{"compound": "orthorhombic FeMgK2F6", "space_group": "Cmmm", "method": "DFT (r2SCAN)", "maximum local spin moment [μB]": 3.710}
{"compound": "monoclinic Zr3Si3N8", "space_group": "Pm", "method": "DFT (PBE)", "average electron effective mass [m_0]": 0.86}
{"compound": "orthorhombic Ta4C3N", "space_group": "Fmm2", "system": "+1.12% [100]/[010] shear strain", "method": "DFT (PBE)", "calculated VBM–CBM gap [eV]": 0.00}
{"compound": "orthorhombic SnZnO2", "space_group": "Imma", "method": "DFT (PBE)", "calculated minimum direct energy gap [eV]": 1.930}
{"compound": "monoclinic AlGa2YN4", "space_group": "Pm", "system": "ε_biax = -1.6% in the (001) plane", "method": "HSE06@PBE", "calculated VBM–CBM gap [eV]": 2.57}
{"compound": "rhombohedral TlCdHg4Sr2", "space_group": "R-3m", "method": "DFT (PBE)", "mean density of states in a window of roughly ±0.2 eV centred on E_F [states/eV per atom]": 0.444, "VRH shear modulus G [GPa]": 6.21, "Young's modulus (Voigt–Reuss–Hill average) [GPa]": 17.42, "elastic constant C11 [GPa]": 39.89, "elastic constant C12 [GPa]": 26.10, "elastic constant C13 [GPa]": 22.79}
{"compound": "orthorhombic Ga4N3P", "space_group": "Imm2", "method": "PBE+D3(BJ)", "enthalpy of formation [eV atom⁻¹]": -0.06}
{"compound": "orthorhombic TaCrSe4", "space_group": "Cmmm", "method": "DFT (PBE)", "atomic volume [Å³ per atom]": 22.6}
{"compound": "hexagonal WSiC2", "space_group": "P6_3mc", "system": "+3% strain applied along the [11-20] axis", "method": "DFT (r2SCAN)", "mean density of states in a window of roughly ±0.2 eV centred on E_F [states/eV per atom]": 0.314}
{"compound": "tetragonal AlLaO3", "space_group": "I4/mcm", "system": "+2% strain applied along the [001] axis", "method": "DFT (PBE)", "atomic volume [Å³ per atom]": 11.2, "measured": "unstrained AlLaO3 (Pm-3m): volume = 11.08 Å³/atom (diffraction)"}
{"compound": "trigonal ordered ZnSe0.5S0.5", "space_group": "P3m1", "method": "DFT (LDA)", "calculated VBM–CBM gap [eV]": 1.25}
{"compound": "GaAl5As6", "space_group": "Pm", "method": "DFT (PBEsol)", "enthalpy of formation [eV atom⁻¹]": -0.41}
{"compound": "cubic RuSnBa2O6", "space_group": "Fm-3m", "method": "SevenNet-l3i5 (machine-learned potential)", "incompressibility [GPa]": 149}
{"compound": "hexagonal Al5Nb", "space_group": "P6_322", "method": "PET-MAD-S 1.6 (machine-learned potential)", "enthalpy of formation [eV atom⁻¹]": -0.24}
{"compound": "ice VIII (H2O)", "space_group": "I41/amd", "system": "+0.5% biaxial strain in the (001) plane", "method": "CHGNet 0.3.0+D3(BJ) (machine-learned potential)", "atomic volume [Å³ per atom]": 6.3, "measured": "unstrained H2O (I41/amd): volume = 6.20 Å³/atom (diffraction)"}
{"compound": "orthorhombic GaSBr", "space_group": "Pmmn", "system": "-3.6% strain applied along the [010] axis", "method": "PBE+D3(BJ)", "unit cell dimension a [Å]": 3.563, "unit-cell edge length b [Å]": 4.871, "cell parameter along the c axis [Å]": 7.899, "crystal density [g/cm³]": 4.401, "mean nearest-neighbour distance [Å]": 2.477, "smallest first-neighbour distance of sulfur [Å]": 2.437}
{"compound": "hexagonal AlCrNbC", "space_group": "P-6m2", "system": "ε_biax = +0.8% in the (11-20) plane", "method": "PET-OMAD-S (machine-learned potential)", "E_strain [meV/atom]": 1.683, "avg. in-plane stress (+ = tension) [GPa]": 2.615}
{"compound": "trigonal ordered Ga0.5Al0.5As0.5Sb0.5", "space_group": "P3m1", "method": "DFT (PBE)", "unit cell dimension a [Å]": 4.210, "cell parameter along the c axis [Å]": 6.950, "crystal density [g/cm³]": 4.566, "mean nearest-neighbour distance [Å]": 2.545, "smallest first-neighbour distance of antimony [Å]": 2.626, "longest Sb–neighbour distance in the first coordination sphere [Å]": 2.703}
{"compound": "tetragonal ordered Ba0.5Sr0.5TiO3", "space_group": "P4/mmm", "system": "+1% strain applied along the [001] axis", "method": "DFT (PBE)", "unit cell dimension a [Å]": 3.978, "cell parameter along the c axis [Å]": 8.052, "crystal density [g/cm³]": 5.429, "mean nearest-neighbour distance [Å]": 2.151, "smallest first-neighbour distance of barium [Å]": 2.813, "longest Ba–neighbour distance in the first coordination sphere [Å]": 2.880}
{"compound": "orthorhombic ordered Si0.5Ge0.5", "space_group": "Fmmm", "method": "GFN1-xTB (tight binding)", "remark": "without LO-TO splitting", "maximum zone-center phonon frequency (no LO-TO splitting) [cm⁻¹]": 442, "measured": "Si0.5Ge0.5 (diamond-type random alloy, Fd-3m): highest zone-centre phonon = 490 cm⁻¹ (film, 300 K, Raman scattering)"}
{"compound": "tetragonal Ir3CoGe2Si2", "space_group": "P4mm", "method": "DFT (PBEsol)", "enthalpy of formation [eV atom⁻¹]": -0.27}
{"compound": "tetragonal InYLi2O4", "space_group": "I-4m2", "method": "SevenNet-l3i5 (machine-learned potential)", "lowest zone-center optical phonon frequency (negative if imaginary) [cm⁻¹]": -57.90}
{"compound": "Pt", "space_group": "Fm-3m", "method": "DFT (PBE)", "incompressibility [GPa]": 254, "measured": "bulk modulus = 278.3 GPa (fcc)"}
{"compound": "trigonal As2AlNP2", "space_group": "P3m1", "method": "DFT (PBE)", "remark": "doubtful: it includes the strain energy of another functional's geometry", "enthalpy of formation [eV atom⁻¹]": 0.32}